DFT results

optB88-vdW gives half-Heusler HfPdSn (F-43m) a calculated least direct gap of 1.24 eV.

PBE predicts that zircon-type erbium orthovanadate has an elastic constant C33 of 302 GPa, an elastic constant C44 of 45.6 GPa and an elastic constant C66 of 20.7 GPa. Measurements on ErVO4 (I41/amd) find a C33 of 313 GPa (Brillouin scattering), a C44 of 50.1 GPa (Brillouin scattering) and a C66 of 17.7 GPa (Brillouin scattering).

PBE+D3 predicts that YbCd6 (I23) has a formation energy of -0.20 eV/atom.

r2SCAN+rVV10 predicts that demicheleite-(Br) (bismuth sulfobromide) has a lattice constant a of 8.230 Å, a lattice constant b of 4.060 Å and a lattice constant c of 9.821 Å. When it is measured, a = 8.155, b = 4.064, c = 9.86 Å (powder X-ray diffraction, on the paper's own axes).